With LDA+U, we obtain for Sr2TiSnO6 (space group Amm2, orthorhombic) (on the lattice of Ba2TiSnO6) a calculated bandgap energy of 2.0 eV.
Experiment gives SiO2 (amorphous) a band gap of 9.3 eV (photoconductivity). With PBE0@PBE, we obtain for β-tridymite SiO2 (space group P63/mmc) a calculated bandgap energy of 7.9 eV.
Calculations on WCr2N3 (space group P-6m2) with rSCAN yield a calculated bandgap energy of 0.0 eV.
Calculations on Mg4HfSiO8 (space group C2/m) (-1% uniaxial strain along [010]) with revPBE yield a calculated bandgap energy of 3.3 eV.
With HSE06+D3(BJ), we obtain for InGaPSb (space group P3m1) (at 1.5 GPa) a calculated bandgap energy of 0.8 eV.
With HSE03, we obtain for YSc2In3N6 (space group C2/m, monoclinic) (+1% biaxial strain in the (010) plane) a calculated bandgap energy of 2.7 eV.
Calculations on a free-standing 2D crystal of GeYSbTe4 with PBEsol yield a calculated bandgap energy of 0.0 eV.
Measurements on BaCd2P2 (P-3m1) find a band gap of 1.46 eV (powder, photoluminescence). With HSE06@PBE, we obtain for BaCd2P2 (space group P-3m1) a calculated bandgap energy of 1.4 eV.
Calculations on AgLiZnS2 (space group I-4m2, tetragonal) with LDA yield a calculated bandgap energy of 0.5 eV.
Calculations on TaMoSe3Te (space group P3m1, trigonal) with MS2 yield a calculated bandgap energy of 0.0 eV.
Experiment gives unstrained CsCl (Pm-3m) a band gap of 8.3 eV. Calculations on CsCl (space group Fm-3m, cubic) (on the lattice of RbCl) with GW (G0W0 from PBE) yield a calculated bandgap energy of 7.7 eV.
Calculations on H2CdGeO4 (space group Pm, monoclinic) (+1% biaxial strain in the (001) plane, other dimensions held) with HSE06@PBE yield a calculated bandgap energy of 2.9 eV.
With HSE06, we obtain for ScGaO3 (space group P63/mmc, hexagonal) (+2.4% biaxial strain in the (11-20) plane, other dimensions held) a calculated bandgap energy of 4.3 eV.
Calculations on Cs2FCl (space group R-3m, rhombohedral) with SCAN yield a calculated bandgap energy of 5.6 eV.
Experiment gives unstrained BaTiO3 (perovskite, P4mm) a band gap of 3.3 eV (approximate). With HSE06, we obtain for tetragonal BaTiO3 (space group P4mm) (+2% biaxial strain in the (001) plane) a calculated bandgap energy of 3.2 eV.
Experimentally, HfS2 (P-3m1) has a band gap of 1.96 eV (n-type). With GW (G0W0 from LDA), we obtain for 1T-HfS2 (+1% uniaxial strain along [1-100]) a calculated bandgap energy of 1.9 eV.
Calculations on ZrNbRu2Si2 (space group Pm) with PBEsol yield a calculated bandgap energy of 0.0 eV.
With PBEsol, we obtain for W2Ti2C3Si (space group P-3m1, trigonal) (+1.2% shear strain between [11-20] and [1-100]) a calculated bandgap energy of 0.0 eV.
Calculations on CsAsF6 (space group R-3) (on the lattice of RbAsF6) with r2SCAN+rVV10+SOC yield a calculated bandgap energy of 6.9 eV.
Experiment gives GaAlO3 (alloy, R-3c) a band gap of 6.45 eV (film, XPS energy-loss onset). Calculations on GaAlO3 (space group R3m) with GW (G0W0 from PBEsol) yield a calculated bandgap energy of 3.9 eV.
With PBEsol, we obtain for NiO2 (space group R-3m, rhombohedral) a calculated bandgap energy of 0.9 eV.
Calculations on Zr2InB (space group P63/mmc, hexagonal) (+1.5% shear strain between [11-20] and [1-100]) with LDA yield a calculated bandgap energy of 0.0 eV.
Calculations on ordered InP0.8As0.2 (space group I-4, tetragonal) (at 6 GPa) with HSE06@PBE yield a calculated bandgap energy of 1.4 eV.
With PBE, we obtain for H2TaBiS6 (space group R3, rhombohedral) a calculated bandgap energy of 0.0 eV.
Calculations on ordered Mg0.75Zn0.25O (space group Pm-3m, cubic) with HSE06@PBE yield a calculated bandgap energy of 4.0 eV.
With PBE+D3(BJ), we obtain for AlB3N4 (space group Pmm2, orthorhombic) a calculated bandgap energy of 2.4 eV.
With rSCAN, we obtain for Cd2AsCl (space group P3m1, trigonal) a calculated bandgap energy of 0.0 eV.
As measured, ZnO (F-43m) has a band gap of 3.27 eV (zinc blende). Calculations on B3 ZnO with PBE yield a calculated bandgap energy of 0.7 eV.
Measurements on unstrained CaCuO2 (P4/mmm) find a band gap of 1.5 eV. With PW91, we obtain for infinite-layer CaCuO2 (+3.6% biaxial strain in the (001) plane) a calculated bandgap energy of 0.0 eV.
Measurements on unstrained In0.5Ga0.5Sb (alloy, F-43m) find a band gap of 0.43 eV. Calculations on CuPt-ordered In0.5Ga0.5Sb (+2.4% biaxial strain in the (0001) plane, other dimensions held) with PBE yield a calculated bandgap energy of 0.0 eV.
With r²SCAN, we obtain for Ta4Ru2C3N3 (space group P-62m, hexagonal) a calculated bandgap energy of 0.0 eV.
Experiment gives unstrained NaBr (NaCl structure, Fm-3m) a band gap of 7.5 eV. Calculations on B1 NaBr (+4.5% biaxial strain in the (001) plane) with GW (G0W0 from PBE) yield a calculated bandgap energy of 6.3 eV.